Computed values

PBEsol gives ordered EuS0.25Te0.75 (space group C2/m, no. 12) a magnetic moment of 3.48 μB per atom.
AM05 gives Co1 Ir3 Nb2 (space group R-3m, no. 166) a magnetic moment of 0.08 μB per atom.
r2SCAN gives Co2 Mn1 Pb1 (space group Fm-3m, no. 225) a magnetic moment of 1.39 μB per atom.
r2SCAN predicts that Ir1 Ni1 Pt1 Zr1 (space group Pmmm, no. 47) has a magnetic moment of 0.16 μB per atom.
PBEsol+SOC gives Co5 Mn1 (space group P-62m, no. 189) (remark: doubtful) a magnetic moment of 0.52 μB per atom.
BEEF-vdW gives NbMoSe2Te2 (space group P3m1) a magnetic moment of 0.00 μB per atom.
r2SCAN predicts that Y2Mn2CoRuGe4 (space group C222) has a magnetic moment of 0.71 μB per atom.
r²SCAN+rVV10 gives S5 Se1 V3 (space group P3m1, no. 156) a magnetic moment of 0.32 μB per atom.
r2SCAN predicts that Fe2NiGa (space group F-43m) has a magnetic moment of 1.33 μB per atom. Experiment gives Fe2NiGa (F-43m) a saturation moment per atom of 1.222 μB (inverse Heusler, Hg2CuTi type, SQUID magnetometry).
r2SCAN predicts that CaCuF6 (space group R-3) (+0.8% biaxial strain in the (0001) plane) has a magnetic moment of 0.12 μB per atom.
PBEsol predicts that Co1 Pr1 Si1 (space group P4/nmm, no. 129) has a magnetic moment of 0.61 μB per atom.
HSE06 predicts that Mn2 Os1 Sn1 (space group F-43m, no. 216) has a magnetic moment of 2.02 μB per atom.
LDA gives Ba2 Fe1 O6 Ta1 (space group Fm-3m, no. 225) (remark: not the ground state) a magnetic moment of 0.49 μB per atom.
HSE06 gives hexagonal Mn3Ge (space group P63/mmc) (-2.25% uniaxial strain along [0001], other dimensions held) a magnetic moment of 3.13 μB per atom. Experiment gives unstrained Mn3Ge (D0_22, I4/mmm) a saturation moment per atom of 0.23 μB (298 K, composition Mn3.4Ge).
r²SCAN+D3(BJ) predicts that Cd3 Ti4 (space group P6/mmm, no. 191) (remark: doubtful) has a magnetic moment of 0.03 μB per atom.
PBEsol predicts that BaCu3O4 (space group Cmmm) (+3% biaxial strain in the (010) plane, other dimensions held) has a magnetic moment of 0.06 μB per atom.